First-principles data

Calculations on LiMnBr$_4$ (I-4, no. 82) with r2SCAN yield a calculated band gap E$_g$ of 0.93 eV.

Calculations on V$_4$NiPd (Cmmm, no. 65) with LDA yield a calculated band gap E$_g$ of 0.00 eV.

Calculations on Nb$_2$H (C2/m, no. 12) with PBEsol+DMFT yield a calculated band gap E$_g$ of 0.00 eV.

Calculations on 2H delafossite GaCuO$_2$ with revM11 yield a calculated band gap E$_g$ of 8.73 eV. In experiments on GaCuO2 (phase not stated), the optical gap is 3.6 eV (direct absorption edge, at F and L points).

With r2SCAN, we obtain for BeZn$_3$Te$_4$ (P-43m, no. 215) a calculated band gap E$_g$ of 2.29 eV.

Calculations on Ca$_2$Co$_3$Au (R-3m, no. 166) (biaxially strained by -1% in the (10-10) plane) with HSE06 yield a calculated band gap E$_g$ of 0.00 eV.

Calculations on Mg4RhAg (P4/mmm) (at 3 GPa) with HSE06 yield a calculated band gap E$_g$ of 0.00 eV.

Calculations on MgCd2AsClI2 (Pm, no. 6) with HSE06 yield a calculated band gap E$_g$ of 1.84 eV.

With HSE06, we obtain for Mg$_5$ZnO$_6$ (P-4m2, no. 115) (at p = 3 GPa) a calculated band gap E$_g$ of 3.97 eV.

With HSE06, we obtain for ordered Mg$_{0.25}$Zn$_{0.75}$S$_{0.25}$Se$_{0.75}$ (Pmm2, no. 25) a calculated band gap E$_g$ of 2.81 eV.

Calculations on RbAuS$_2$ (P4/mbm, no. 127) with r2SCAN yield a calculated band gap E$_g$ of 1.38 eV.

Calculations on SrGaSi (Pmmm) with HSE06 yield a calculated band gap E$_g$ of 0.00 eV.

With mBEEF, we obtain for Hf$_2$NbTiN$_4$ (Pmm2, no. 25) a calculated band gap E$_g$ of 0.00 eV.

With B3LYP, we obtain for chalcopyrite AgAlS$_2$ a calculated band gap E$_g$ of 3.54 eV. When it is measured, the band gap is 3.13 eV (single crystal, room-temperature gap).

With r2SCAN+SOC, we obtain for MgAg$_2$SiSe$_4$ (I-42m, no. 121) (-3% uniaxial deformation along [001]) a calculated band gap E$_g$ of 1.23 eV.

Calculations on Ta2Nb3CN4 (P3m1) (on the lattice of Ta2W3CN4) with HSE06 yield a calculated band gap E$_g$ of 0.00 eV.

Calculations on PtCuAl$_6$ (P4/mmm, no. 123) with HISS+SOC yield a calculated band gap E$_g$ of 0.00 eV.

With HISS, we obtain for LiSrZnF6 (P312) a calculated band gap E$_g$ of 0.00 eV.

Calculations on Ti2SnN (P63/mmc) with HSE12s yield a calculated band gap E$_g$ of 0.00 eV.

Calculations on AuGaSe$_2$ (I-42d, no. 122) with HSE06 yield a calculated band gap E$_g$ of 0.28 eV.

With r2SCAN, we obtain for MgGe$_2$O$_5$ (Cmcm, no. 63) a calculated band gap E$_g$ of 3.25 eV.

Calculations on LuBrI$_2$ (P2$_1$/m, no. 11) (biaxially strained by +1.5% in the (010) plane) with HSE06+D3(BJ) yield a calculated band gap E$_g$ of 3.34 eV.

With HSEsol, we obtain for TiWMo2Si8 (Pmmm) a calculated band gap E$_g$ of 0.00 eV.

Calculations on Ga$_6$Sb$_3$Se$_2$S (C2/m, no. 12) with HISS yield a calculated band gap E$_g$ of 0.00 eV.